Simulation summary

When Be2GeO4 (I-4) (temperature: 300) is calculated with Boltzmann equation in r²SCAN, the mean lattice thermal conductivity at 300 K by the Boltzmann equation in r2SCAN is 56.54 W/(m K), the lattice thermal conductivity in its worst direction at 300 K by the Boltzmann equation in r2SCAN is 51.86 W/(m K), the ratio of the best direction's lattice thermal conductivity to the worst's at 300 K by the Boltzmann equation in r2SCAN is 1.14, the mean width of the phonons, as a share of their frequency, at 300 K by the Boltzmann equation in r2SCAN is 0.40 % and the share of the lattice thermal conductivity that is tunnelling between modes at 300 K by the Boltzmann equation in r2SCAN is 0.00 %. We ran Boltzmann equation in r²SCAN on orthorhombic ZnAs (temperature: 300) and found that its mean lattice thermal conductivity at 300 K by the Boltzmann equation in r2SCAN is 3.36 W/(m K), its lattice thermal conductivity in its worst direction at 300 K by the Boltzmann equation in r2SCAN is 2.88 W/(m K), its ratio of the best direction's lattice thermal conductivity to the worst's at 300 K by the Boltzmann equation in r2SCAN is 1.26, its mean width of the phonons, as a share of their frequency, at 300 K by the Boltzmann equation in r2SCAN is 3.89 % and its share of the lattice thermal conductivity that is tunnelling between modes at 300 K by the Boltzmann equation in r2SCAN is 6.09 %. In the lab, it shows a thermal conductivity of 2 W/(m K) (295 K, total conductivity measured at 2-400 K). When monoclinic AlMoO4 (C2/m) (temperature: 300) is calculated with Boltzmann equation in r²SCAN, the mean lattice thermal conductivity at 300 K by the Boltzmann equation in r2SCAN is 27.27 W/(m K), the lattice thermal conductivity in its worst direction at 300 K by the Boltzmann equation in r2SCAN is 17.04 W/(m K), the ratio of the best direction's lattice thermal conductivity to the worst's at 300 K by the Boltzmann equation in r2SCAN is 2.15, the mean width of the phonons, as a share of their frequency, at 300 K by the Boltzmann equation in r2SCAN is 1.02 % and the share of the lattice thermal conductivity that is tunnelling between modes at 300 K by the Boltzmann equation in r2SCAN is 2.21 %. We ran Boltzmann equation in r²SCAN+rVV10 on cinnabar (HgS) (temperature: 300) and found that its mean lattice thermal conductivity at 300 K by the Boltzmann equation in r2SCAN is 1.15 W/(m K), its lattice thermal conductivity in its worst direction at 300 K by the Boltzmann equation in r2SCAN is 0.97 W/(m K), its ratio of the best direction's lattice thermal conductivity to the worst's at 300 K by the Boltzmann equation in r2SCAN is 1.54, its mean width of the phonons, as a share of their frequency, at 300 K by the Boltzmann equation in r2SCAN is 3.40 % and its share of the lattice thermal conductivity that is tunnelling between modes at 300 K by the Boltzmann equation in r2SCAN is 9.00 %. We ran Boltzmann equation in r²SCAN on monoclinic Pb2SnO6 (C2/m) (temperature: 300) and found that its mean lattice thermal conductivity at 300 K by the Boltzmann equation in r2SCAN is 13.04 W/(m K), its lattice thermal conductivity in r2SCAN at 300 K in the worst direction is 7.02 W/(m K), its ratio of the lattice thermal conductivity in r2SCAN at 300 K in the best direction to that in the worst is 3.2, its mean width of the phonons, as a share of their frequency, in r2SCAN at 300 K is 1.4 % and its share of the lattice thermal conductivity that is tunnelling between modes at 300 K by the Boltzmann equation in r2SCAN is 1.67 %. We ran Boltzmann equation in r²SCAN+rVV10 on monoclinic Cs2Zn3SnTe6 (C2/c) (temperature: 300) and found that its mean lattice thermal conductivity at 300 K by the Boltzmann equation in r2SCAN is 0.49 W/(m K), its lattice thermal conductivity in its worst direction at 300 K by the Boltzmann equation in r2SCAN is 0.30 W/(m K), its ratio of the best direction's lattice thermal conductivity to the worst's at 300 K by the Boltzmann equation in r2SCAN is 1.94, its mean width of the phonons, as a share of their frequency, in r2SCAN with dispersion forces at 300 K is 4.2 % and its share of the lattice thermal conductivity that is tunnelling between modes in r2SCAN with dispersion forces at 300 K is 35 %. We ran Boltzmann equation in r²SCAN on monoclinic Mg2HgZnSb4 (P21) (temperature: 300) and found that its mean lattice thermal conductivity at 300 K by the Boltzmann equation in r2SCAN is 0.63 W/(m K), its lattice thermal conductivity in its worst direction at 300 K by the Boltzmann equation in r2SCAN is 0.58 W/(m K), its ratio of the best direction's lattice thermal conductivity to the worst's at 300 K by the Boltzmann equation in r2SCAN is 1.19, its mean width of the phonons, as a share of their frequency, at 300 K by the Boltzmann equation in r2SCAN is 4.90 % and its share of the lattice thermal conductivity that is tunnelling between modes at 300 K by the Boltzmann equation in r2SCAN is 18.89 %. We ran Boltzmann equation in r²SCAN+rVV10 on orthorhombic Ag2PdO2 (Immm) (temperature: 300) and found that its mean lattice thermal conductivity at 300 K by the Boltzmann equation in r2SCAN is 4.70 W/(m K), its lattice thermal conductivity in its worst direction at 300 K by the Boltzmann equation in r2SCAN is 0.88 W/(m K), its ratio of the best direction's lattice thermal conductivity to the worst's at 300 K by the Boltzmann equation in r2SCAN is 10.03, its mean width of the phonons, as a share of their frequency, at 300 K by the Boltzmann equation in r2SCAN is 5.71 % and its share of the lattice thermal conductivity that is tunnelling between modes at 300 K by the Boltzmann equation in r2SCAN is 5.12 %. When hexagonal ordered W0.25Mo0.75Se2 (P63/mmc) (temperature: 300) is calculated with Boltzmann equation in r²SCAN+rVV10 (remark: relaxed again to a volume 10% larger than its try's), the mean lattice thermal conductivity at 300 K by the Boltzmann equation in r2SCAN is 27.32 W/(m K), the mean width of the phonons, as a share of their frequency, in r2SCAN with dispersion forces at 300 K is 0.3 % and the share of the lattice thermal conductivity that is tunnelling between modes at 300 K by the Boltzmann equation in r2SCAN is 0.55 %. When trigonal AlSiCN (P3m1) (temperature: 300) is calculated with Boltzmann equation in r²SCAN, the mean lattice thermal conductivity at 300 K by the Boltzmann equation in r2SCAN is 300.71 W/(m K), the lattice thermal conductivity in r2SCAN at 300 K in the worst direction is 234.5 W/(m K), the ratio of the best direction's lattice thermal conductivity to the worst's at 300 K by the Boltzmann equation in r2SCAN is 1.42, the mean width of the phonons, as a share of their frequency, at 300 K by the Boltzmann equation in r2SCAN is 0.20 % and the share of the lattice thermal conductivity that is tunnelling between modes at 300 K by the Boltzmann equation in r2SCAN is 0.00 %. When Tl4HgZn5Te8 (C2) (temperature: 300) is calculated with Boltzmann equation in r²SCAN, the mean lattice thermal conductivity at 300 K by the Boltzmann equation in r2SCAN is 0.36 W/(m K), the lattice thermal conductivity in its worst direction at 300 K by the Boltzmann equation in r2SCAN is 0.32 W/(m K), the ratio of the best direction's lattice thermal conductivity to the worst's at 300 K by the Boltzmann equation in r2SCAN is 1.35, the mean width of the phonons, as a share of their frequency, in r2SCAN at 300 K is 6.6 % and the share of the lattice thermal conductivity that is tunnelling between modes in r2SCAN at 300 K is 41 %. We ran Boltzmann equation in r²SCAN on tetragonal MgAl2SiN4 (I-42m) (temperature: 300, grain: 20) and found that its mean lattice thermal conductivity at 300 K by the Boltzmann equation in r2SCAN is 123.58 W/(m K), its lattice thermal conductivity in its worst direction at 300 K by the Boltzmann equation in r2SCAN is 119.03 W/(m K), its ratio of the best direction's lattice thermal conductivity to the worst's at 300 K by the Boltzmann equation in r2SCAN is 1.06, its mean width of the phonons, as a share of their frequency, at 300 K by the Boltzmann equation in r2SCAN is 0.23 %, its share of the lattice thermal conductivity that is tunnelling between modes at 300 K by the Boltzmann equation in r2SCAN is 0.15 % and its mean lattice thermal conductivity in r2SCAN at 300 K in grains of 20 nm is 20.7 W/(m K).